C8H4N2S2 (space group No. 14), pressurized to 4.5 GPa by rVV10 → effective mass of electrons 3.58 m_e
silver indium antimonide (AgIn6Sb) (space group No. 123) by DFT-LDA → calculated band gap 0.00 eV
intermetallic CuNi5Zn2 (space group No. 139) by r²SCAN → volume per atom 11.1 A^3/atom
intermetallic TiRuRhAl (space group No. 216), +1.2% (110) biaxial strain by HSE → volume per atom 13.9 A^3/atom
Ba6SnO8 (space group Fm-3m) by SCAN0 → calculated lowest direct bandgap 3.684 eV
lanthanum nickel tin germanide (LaNiSnGe2) (space group No. 107) by GGA-PBEsol → ΔH_f -0.61 eV/atom
intermetallic Sc3PtCu2 (space group No. 123) by r²SCAN → theoretical density 7.344 g/cc, mean distance to the closest neighbouring atom 2.810 Å, unit cell dimension a 3.277 Å, c-axis lattice parameter 9.626 Å, average distance from the Cu site to its 8 nearest neighbors 2.814 Å
Sc2AuIn (space group P4/mmm) by HSE → volume per atom 21.1 A^3/atom
iron germanide (Fe3Ge) (space group No. 225), +2% (110) biaxial strain by GGA-PBEsol → theoretical density 8.703 g/cc, mean distance to the closest neighbouring atom 2.432 Å, smallest first-neighbour distance of germanium 2.431 Å, longest Ge–neighbour distance in the first coordination sphere 2.489 Å, perpendicular strain ε_⊥ along the (110) normal -1.494 %
intermetallic Zr6PtSn (space group No. 200) by OFR2 → mean density of states in a window of roughly ±0.2 eV centred on E_F 0.953 states/eV per atom
bornhardtite (tricobalt tetraselenide) by BEEF-vdW → ΔH_f -0.22 eV/atom; vs experiment: Co0.75Se (alloy): formation enthalpy -54.5 kJ/mol, or -0.323 eV/atom (298.15 K, recalculated from high-temperature measurements)
Ta2O5 (space group C2/m), at 12 GPa by TM → strong optical absorption onset E_onset at 10 μm⁻¹ 3.422 eV, optical reflectivity at a wavelength of 589 nm 18.17 %, RI at 589 nm 2.486, extinction coefficient k at 589 nm 0.000, RI at 193 nm 2.030, extinction coefficient k at 193 nm 1.222; vs experiment: Ta2O5 (phase not stated) at ambient pressure: refractive index 2.28 (at 400 nm)
intermetallic Sc5RhNi4 (space group No. 123) by vdW-DF-C09 (remark: doubtful: it includes the strain energy of another functional's geometry) → ΔH_f -0.60 eV/atom
CdGe3Se2Te2 (space group R3m) by SevenNet-0 (machine-learned potential) → ΔH_f -0.22 eV/atom
MgAuP (space group P63/mmc) by r²SCAN → ΔH_f -0.32 eV/atom
La2Zr2O7 (space group Fd-3m), +2.4% biaxial strain in the (111) plane by GGA-PBEsol → calculated band gap 3.81 eV
intermetallic MnFeCo2Ni4 (space group No. 25) by DFT-LDA → magnetization M 1.37 μ_B/atom
C5H2BrI2N (space group P21/c) by vdW-DF3-opt1 → ΔH_f 0.06 eV/atom
osmium aluminum boride (OsAl2B2) (space group No. 127) by HSE → mean density of states in a window of roughly ±0.2 eV centred on E_F 0.149 states/eV per atom, G_H 132.1 GPa, E_VRH 336.1 GPa, elastic constant C11 592.8 GPa, elastic constant C12 111.7 GPa, elastic constant C13 90.31 GPa
double perovskite strontium aluminum niobate, +3% (001) biaxial strain by PET-OMat-S (machine-learned potential) → strain energy 18.91 meV atom⁻¹, mean in-plane stress σ_∥ (positive = tensile) 7.794 GPa
niobium titanium tungsten carbide (Nb2TiWC4) (space group No. 156) by r²SCAN+SOC → ΔH_f -0.17 eV/atom
intermetallic Ti6CoPd (space group No. 139) by SevenNet-l3i5 (machine-learned potential) (remark: doubtful: it relaxed to a cell whose proportions differ from the given one's by over 8%) → volume per atom 15.6 A^3/atom
Ga3AlP2SbAs (space group P1) by HSE → calculated lowest direct bandgap 1.044 eV
iron monophosphide (space group No. 139) by PET-OMat-S (machine-learned potential) → bulk modulus K 206 GPa; vs experiment: FeP (MnP-type orthorhombic, Pnma): bulk modulus 205 GPa (high-pressure diffraction)
half-Heusler LiInGe (space group No. 216) by GGA-PBEsol → Poisson's ratio (Voigt–Reuss–Hill average) 0.200, polycrystalline longitudinal elastic wave velocity v_l 4.354 km s⁻¹, transverse acoustic velocity v_T in polycrystalline form 2.665 km s⁻¹, Θ_D (elastic) 318.9 K
Cr4Zn2CN (space group P-3m1) by r²SCAN (remark: doubtful: the cells may be in different spin or electronic states, so their differences needn't come from the stated change) → G_H 120.6 GPa, E_VRH 298.7 GPa, elastic constant C11 350.2 GPa, elastic constant C12 68.34 GPa, elastic constant C13 139.3 GPa, elastic constant C33 324.3 GPa
ZnSnAsP (space group No. 24), ε_[100] = +3.6%, uniaxial by OFR2 → directional harmonic mean hole mass ⟨1/m_h*⟩⁻¹ 0.083 m_e
intermetallic BaPdSn2 (space group No. 63) by GGA-PBEsol → volume per atom 27.1 A^3/atom
intermetallic WFe2Ni (space group No. 123), -1.6% (001) biaxial strain by GGA-PBEsol → perpendicular strain ε_⊥ along the (001) normal 1.933 %
zinc lead telluride (Zn2PbTe4) (space group No. 121) by GGA-PBEsol → calculated band gap 0.00 eV
MnCo4Te6 (space group R-3), -3% biaxial strain in the (0001) plane, other dimensions held by GGA-PBEsol (remark: not the ground state) → mean density of states in a window of roughly ±0.4 eV centred on E_F 0.793 states/eV per atom, spin polarisation in the vicinity of the Fermi level -12.78 %, highest spin moment of any atom 2.443 μ_B, strain energy 26.98 meV atom⁻¹, mean in-plane stress σ_∥ (positive = tensile) -8.168 GPa
strontium orthogermanate (space group No. 70), ε_[100] = -0.8%, uniaxial by HSE → calculated lowest direct bandgap 5.333 eV